DFT results

- OsBiO4 (space group P-1, no. 2): r²SCAN linear response energy width of the spin-wave dispersion from a linear-response (LR) calculation 286 meV, linear-response Curie–Weiss temperature ΘCW -781 K, linear-response magnon speed 100.9 km s⁻¹, mean-field Néel temperature T_N from linear-response theory 1046 K
- Mn3MgO4 (space group P-43m, no. 215): HSE06 formation enthalpy -2.10 eV per atom
- SrCaAu2As2 (space group P-62m): r²SCAN+rVV10 modulus of elasticity in shear 27 GPa, Young's modulus (Y) 71 GPa
- LiB2C5N (space group Amm2, no. 38), (100) facet: r2SCAN surface energy σ 0.06 J/m²
- Au2O3 (space group Immm, no. 71), treated as non-magnetic: r2SCAN volume 14.6 A^3/atom [lab value: Au2O3 (Fdd2): volume = 12.95 Å³/atom (diffraction)]
- Cu3Ge2Sb5 (space group P3, no. 143): r²SCAN+rVV10 net spin moment 0.00 μB/atom
- BiPbAlGaMgLi (space group Pm, no. 6): r2SCAN crystal density 6.12 g cm⁻³, E_compound − E_competing phases 82 meV atom⁻¹, E_coh per atom 2.66 eV per atom, DOS at the Fermi level 0.21 per eV per atom
- GaPd6V (space group P4/mmm, no. 123), (111) facet: r2SCAN surface energy σ 1.74 J/m²